## Sc3ZnGa3Ge2 [P-62m, No. 189]
MACE-MPA-0 (machine-learned potential) results
K_0: 85 GPa

## Sr2SI2 [P-3m1, No. 164]
r2SCAN+D3(BJ) results
conduction-band effective mass: 0.59 m₀

## Hf2N2S [P-3m1, No. 164]
r2SCAN results
volume: 14.1 A^3/atom

## M-YTaO4 [C2/c, No. 15], +1% uniaxial deformation along [100]
HSE06 results
remark: without LO-TO splitting
highest phonon wavenumber at q = 0 (without LO–TO splitting): 827 cm^-1
measured: unstrained YTaO4 (C2/c): highest zone-centre phonon = 825 cm⁻¹ (powder, Raman at room temperature)

## TiVAs [P4/nmm]
r2SCAN results
formation enthalpy: -0.51 eV per atom

## PtCoO2 [R-3m, No. 166], (0001) biaxial strain, ε = -1.2%
v2-sregTM results
computed E_gap: 0.00 eV
measured: unstrained PtCoO2 (delafossite 3R, R-3m): band gap = 0 eV (metallic, no gap)

## YBiO3 [R3c, No. 161]
HSE06 results
volume: 16.1 A^3/atom

## V4AlC2P [P-6m2, No. 187]
OFR2 results
volume: 11.4 A^3/atom